Calculated properties

Crystal  Space group  System  Theory  Remark  Volume per atom [Å³ per atom]  observed
θ-TaN  P-6m2  -3% biaxial strain in the (0001) plane  DFT (PBEsol)  -  10  unstrained TaN (P-6m2): volume = 10.78 Å³/atom (diffraction)
tetragonal perovskite barium metatitanate  -  -3% uniaxial strain along [001]  rigid-ion Morse (force field)  doubtful  13  unstrained BaTiO3 (P4mm): volume = 12.86 Å³/atom (diffraction)